First-principles data

## O14P5Sm in P21/c
DFT-HSE06 results
remark: 4f levels left out
calculated smallest direct gap: 7.54 eV

## Ag3Ca2O6Ru in C2/m
DFT-HSE06 results
calculated smallest direct gap: 1.94 eV

## CuS2SeSnY in Cmcm
DFT-HSE06 results
calculated smallest direct gap: 2.17 eV
calculated band gap in the presence of spin-orbit coupling: 1.69 eV
calculated lowest direct bandgap including spin-orbit interaction: 2.13 eV

## Al3N5Sr3 in P-1
DFT-HSE06 results
calculated smallest direct gap: 3.54 eV
calculated band gap in the presence of spin-orbit coupling: 3.36 eV

## C12H7BrCl2O3S in P-1
r2SCAN+rVV10 results
calculated smallest direct gap: 3.54 eV

## orthorhombic antiperovskite Ca3GeO in Pnma
DFT-HSE06 results
calculated smallest direct gap: 0.68 eV
calculated band gap in the presence of spin-orbit coupling: 0.63 eV
experiment: Ca3GeO (Imma): optical gap = 0.8 eV (from a Tauc plot for a direct gap, at room temperature, by diffuse reflectance, on a pressed powder), band gap = 0.8 eV (powder, diffuse reflectance)

## C8H8Br2 in P21/c
DFT-HSE06 results
calculated smallest direct gap: 4.60 eV
calculated band gap in the presence of spin-orbit coupling: 4.56 eV

## Mg2NiO8Ta2 in C2/c
DFT-HSE06 results
calculated smallest direct gap: 5.30 eV
calculated band gap in the presence of spin-orbit coupling: 4.91 eV

## Ra2GdAmO6 in Fm-3m
DFT-HSE06 results
calculated smallest direct gap: 3.29 eV

## CrCuSrTe3 in P21/m
DFT-HSE06 results
calculated smallest direct gap: 0.54 eV

## LaCuNb2O7Br in P4/mmm
DFT-r2SCAN results
calculated smallest direct gap: 0.47 eV

## NaRbSe4W in P21/m
r2SCAN+rVV10 results
calculated smallest direct gap: 1.55 eV
calculated band gap in the presence of spin-orbit coupling: 1.44 eV

## GdLaO2Te in I4mm
DFT-HSE06 results
calculated smallest direct gap: 2.59 eV
calculated band gap in the presence of spin-orbit coupling: 2.26 eV

## Cs2S2SnTe in C2/m
DFT-HSE06 results
calculated smallest direct gap: 2.71 eV
calculated band gap in the presence of spin-orbit coupling: 2.46 eV
calculated lowest direct bandgap including spin-orbit interaction: 2.60 eV

## Cl5HgRb3 in I4/mcm
DFT-HSE06 results
calculated smallest direct gap: 3.97 eV
calculated band gap in the presence of spin-orbit coupling: 3.91 eV
calculated lowest direct bandgap including spin-orbit interaction: 3.95 eV

## In2S3 in P21/m
DFT-HSE06 results
calculated smallest direct gap: 2.44 eV
calculated band gap in the presence of spin-orbit coupling: 2.32 eV
experiment: In2S3 (I41/amd): band gap = 2.1 eV; In2S3 (β, I41/amd): smallest direct gap = 2.03 eV (300 K, optical)

## C3H12BN in P21/c
r2SCAN+rVV10 results
calculated smallest direct gap: 6.64 eV

## K2Pd(NO3)4 in P21/c
DFT-HSE06 results
calculated smallest direct gap: 4.06 eV
calculated band gap in the presence of spin-orbit coupling: 4.04 eV

## O8P2PtSr in C2/c
DFT-HSE06 results
calculated smallest direct gap: 3.77 eV
calculated band gap in the presence of spin-orbit coupling: 3.55 eV
calculated lowest direct bandgap including spin-orbit interaction: 3.80 eV

## PuRb3Se6Y2 in C2/m
DFT-HSE06 results
calculated smallest direct gap: 2.78 eV

## L-FMg2N
DFT-HSE06 results
calculated smallest direct gap: 3.67 eV
calculated band gap in the presence of spin-orbit coupling: 3.60 eV

## HoILi2O6 in R-3
DFT-HSE06 results
remark: 4f levels left out
calculated smallest direct gap: 5.12 eV
calculated band gap in the presence of spin-orbit coupling: 4.92 eV
calculated lowest direct bandgap including spin-orbit interaction: 5.12 eV

## AuCs4Sb in C2/c
DFT-r2SCAN results
calculated smallest direct gap: 0.87 eV
calculated band gap in the presence of spin-orbit coupling: 0.76 eV

## CuPO4 in Cc
DFT-HSE06 results
calculated smallest direct gap: 2.49 eV
calculated band gap in the presence of spin-orbit coupling: 2.14 eV